First-principles data

Within hybrid DFT (HSE06), UO3 [Pm-3m] is found to have a theoretical electronic band gap of 3.24 eV. As measured, it has a band gap of 2.17 eV (experimental value quoted from Idriss). Within hybrid DFT (HSE06), TlAuPSe2S [C2/m, monoclinic] is found to have a theoretical electronic band gap of 1.80 eV. Within hybrid DFT (HSE06), tetragonal CsPb2Cl5 [I4/mcm, tetragonal] is found to have a theoretical electronic band gap of 4.79 eV. Measurements on CsPb2Cl5 (I4/mcm) find an optical gap of 4.27 eV (tetragonal layered, optical absorption). the strontium nickel zirconium oxide Sr2NiZrO6 [Fm-3m, cubic] was studied in hybrid DFT (HSE06), where its theoretical electronic band gap equals 2.25 eV.